Within SevenNet-l3i5 (machine-learned potential), the Nb-Ru compound NbRu3 (P6_3/mmc, no. 194) (remark: without LO-TO splitting) is found to have a highest Γ-point phonon frequency of 213 cm-1. As measured, unstrained NbTe2 (monoclinic distorted 1T, C2/m) has a highest zone-centre phonon of 254.1 cm⁻¹ (Raman spectroscopy). 1T-niobium ditelluride (+1.5% uniaxial strain along [11-20]) was studied in rVV10 (remark: without LO-TO splitting), where its highest Γ-point phonon frequency equals 241 cm-1. Within r2SCAN meta-GGA, La2Zr2O5Se2 (I4/mmm, no. 139) (at 6 GPa) (remark: without LO-TO splitting) is found to have a highest Γ-point phonon frequency of 874 cm-1. Within GFN1-xTB (tight binding), BAl3P3As (Pmm2, no. 25) (remark: without LO-TO splitting) is found to have a highest Γ-point phonon frequency of 582 cm-1. ordered In0.2Ga0.8P (R3m, no. 160) was studied in PET-OMat-S (machine-learned potential) (remark: without LO-TO splitting), where its highest Γ-point phonon frequency equals 372 cm-1. Ti3Pd (Pm-3n) was studied in EAM (force field) (remark: without LO-TO splitting), where its highest Γ-point phonon frequency equals 400 cm-1. Within DFT (PBEsol), the Nb-Rh-Pb compound NbRhPb (F-43m, no. 216) (remark: without LO-TO splitting) is found to have a highest Γ-point phonon frequency of 209 cm-1. Within r2SCAN meta-GGA, germanium diselenide (Fdd2, no. 43) (remark: without LO-TO splitting) is found to have a highest Γ-point phonon frequency of 321 cm-1. Mg2In2S2Se3 (P-3m1, no. 164) was studied in HSE06+D3 (remark: without LO-TO splitting), where its highest Γ-point phonon frequency equals 406 cm-1. wolframite-type scandium tantalate (+0.75% biaxial strain in the (010) plane) was studied in DFT (PBEsol) (remark: without LO-TO splitting), where its highest Γ-point phonon frequency equals 809 cm-1. Within r2SCAN meta-GGA, the Cr-Au compound CrAu5 (P2/m, no. 10) (remark: not the ground state; without LO-TO splitting) is found to have a highest Γ-point phonon frequency of 180 cm-1. Within r2SCAN+D4, the rubidium chloride RbCl2 (I4/mmm, no. 139) (remark: without LO-TO splitting) is found to have a highest Γ-point phonon frequency of 353 cm-1.